We ran r²SCAN on Y₂Zr₃O₉ [P-1, triclinic] and found that its atomic volume is 12.5 A^3/atom. When the (20-3) facet of PtSiS₃ [C2/m, monoclinic] is calculated with r2SCAN+rVV10, the surface formation energy is 0.18 J m⁻². We ran r²SCAN on the (001) surface of Co2InP [Pmmn] (no spin) and found that its WF is 3.58 eV. When the (100) facet of ZnGaGeN₃ [P2₁, monoclinic] is calculated with r²SCAN, the surface formation energy is 1.74 J m⁻². We ran HSE on chalcopyrite MgSnAs₂ and found that its calculated smallest direct gap is 1.25 eV, its calculated density is 4.40 g/cc and its ΔE vs. competing phases is -38 meV per atom. When TiTa₃C₂N₂ [R-3m, rhombohedral] is calculated with GGA-PBEsol, the shear modulus is 203 GPa and the Young modulus is 505 GPa. We ran Boltzmann equation in r2SCAN on calcite-type AlBO3 [R-3c] (temperature: 300) and found that its lattice thermal conductivity (κxx + κyy + κzz)/3 at 300 K (r2SCAN, BTE) is 44.34 W/mK, its κ_lat along the lowest-conductivity axis (T = 300 K, BTE, r²SCAN) is 42.54 W/mK, its ratio of κL in the most conductive direction to that in the least conductive at 300 K (Boltzmann transport, r²SCAN) is 1.06, its average relative linewidth ⟨Γ/ω⟩ at 300 K from the r2SCAN phonon Boltzmann equation is 0.55 % and its ratio of coherence conductivity κc to total lattice thermal conductivity κL at 300 K (BTE with the r2SCAN functional) is 1.04 %. When BaAu₂Bi₂ [I4/mmm, tetragonal] is calculated with r2SCAN+rVV10, the compression modulus is 64 GPa. Experimentally, Ca2V2O7 (P-1) has a formation enthalpy of -3083 kJ/mol (298 K, Kubaschewski's thermochemical tables). When calcium pyrovanadate [P2₁/c, monoclinic] is calculated with r2SCAN+U, the E_f is -2.91 eV per atom. We ran GGA-PBEsol on TiReC₂ [P6₃/mmc, hexagonal] and found that its compression modulus is 339 GPa. We ran r²SCAN on Mg₆Sn₂NH [Fm-3m, cubic] and found that its calculated density is 3.90 g/cc, its ΔE vs. competing phases is 82 meV per atom, its cohesive energy of the solid is 2.76 eV per atom and its total density of states (TDOS) at EF is 0.03 per eV per atom. When Gd2O3 [C2/m] is calculated with derived from displacements and Berry phases for the dielectric response (r2SCAN), the mean wavenumber of the polar vibrational modes is 129 cm^-1. When the (101) surface of Nb3W [Pmma] is calculated with r²SCAN, the WF is 3.66 eV. We ran r²SCAN on GaAl₃As₄ [R3m, rhombohedral] and found that its lattice contribution to the thermal conductivity along a at 300 K (Boltzmann transport, r2SCAN functional) is 53.23 W/mK, its lattice thermal conductivity along the b axis at 300 K (BTE, r2SCAN) is 53.23 W/mK, its lattice thermal conductivity along the c axis at 300 K (BTE, r2SCAN) is 34.23 W/mK, its phonon mean free path at which the normalized cumulative κL reaches 0.5 (BTE with r2SCAN, T = 300 K) is 198.9 nm, its isotropic average of the lattice thermal conductivity tensor at 300 K without isotopic disorder (phonon Boltzmann equation, r2SCAN meta-GGA) is 47.39 W/mK and its r2SCAN BTE 4ph share of heat-carrying phonon scattering at T = 300 K is 13.0 %. As measured, Lu2O3 (Ia-3) has a static permittivity of 12.9 (293 K, at 0.5 to 1.5 MHz). We ran PBE0 on lutetium(III) oxide [Amm2, orthorhombic] and found that its low-frequency dielectric constant is 9.3. When Ca₄LaBiTe₄ [I4/m, tetragonal] (gap: G0W0, wavelength: 248, period: 100, width: 30, height: 150) is calculated with r2SCAN with the gap of G0W0@r2SCAN, with independent particles, the 248 nm refractive index (RI) of the film is 2.64 and the k (film, λ = 248 nm) is 1.43. We ran r²SCAN on the (01-15) surface of AgTaO3 [R-3c] and found that its surface formation energy is 0.98 J m⁻². When KCaSiH3Br2 [Pna21] (temperature: 300) is calculated with Boltzmann equation in r2SCAN, the average relative linewidth ⟨Γ/ω⟩ at 300 K from the r2SCAN phonon Boltzmann equation is 94.57 %. We ran HSE on ZnBe₂Te₃ [Cmc2₁, orthorhombic] and found that its calculated electronic band gap is 2.72 eV. We ran r²SCAN on Zn2Mn2GeO8 [C2/m] and found that its calculated density is 5.40 g/cc, its ΔE vs. competing phases is 88 meV per atom and its cohesive energy of the solid is 4.56 eV per atom. We ran r²SCAN on the (321) facet of A15 Mo₃Ge and found that its surface formation energy is 2.66 J m⁻². When Ag₂InGaTe₄ [I-42m, tetragonal] (temperature: 300) is calculated with Boltzmann equation in PET-MAD, on a structure that the potential relaxed and DFT didn't, the average lattice thermal conductivity at 300 K from the Boltzmann transport equation with a machine-learned potential is 2.15 W/mK, the largest principal value of the lattice thermal conductivity tensor at 300 K (machine learning interatomic potential, phonon BTE) is 2.25 W/mK, the lattice thermal conductivity along the least conductive direction at 300 K (BTE, machine-learned potential) is 1.96 W/mK, the ratio of largest to smallest principal lattice thermal conductivity at 300 K from the phonon Boltzmann equation with a machine-learnt potential is 1.15, the MLIP-BTE average κ_lat at 300 K with no isotope scattering is 2.16 W/mK and the mean relative phonon linewidth at 300 K (BTE, machine-learning potential) is 3.44 %. When HgCd₂BeTe₄ [P-4m2, tetragonal] is calculated with G0W0 with spin-orbit coupling, the calculated electronic band gap is 1.30 eV. We ran r²SCAN on the (110) facet of YDS [Fd-3m, cubic] and found that its ionization potential (IP) is 5.53 eV.